{"compound": "ZrVC2", "space_group": "R-3m", "system": "(11-20) surface, 7.8 Å film", "method": "DFT (LDA)", "work function Φ [eV]": 3.9}
{"compound": "CoCu3", "space_group": "Cmcm", "system": "(001) surface, 5.3 Å film", "method": "DFT (r2SCAN)", "work function Φ [eV]": 4.6}
{"compound": "MnZn3", "space_group": "P63/mmc", "system": "(0001) surface, 8.7 Å film", "method": "vdW-DF", "work function Φ [eV]": 4.0}
{"compound": "HfP", "space_group": "Fm-3m", "system": "(001) surface, 10.5 Å film", "method": "DFT-PBE", "work function Φ [eV]": 3.6}
{"compound": "hcp Mg", "space_group": "P6_3/mmc", "system": "(0001) surface, 5.2 Å film", "method": "PBE+D3(BJ)", "work function Φ [eV]": 3.8, "measured": "work function 3.84 eV (hcp, (0001) face)"}
{"compound": "L10 NiCu", "space_group": "P4/mmm", "system": "(110) surface, 3.5 Å film", "method": "WC", "work function Φ [eV]": 4.9}
{"compound": "YAgPb", "space_group": "P-62m", "system": "(10-10) surface, 6.5 Å film", "method": "DFT-PBE", "work function Φ [eV]": 3.3}
{"compound": "TaNbRu2", "space_group": "P4/mmm", "system": "(110) surface, 4.3 Å film", "method": "DFT-PBE", "work function Φ [eV]": 4.3}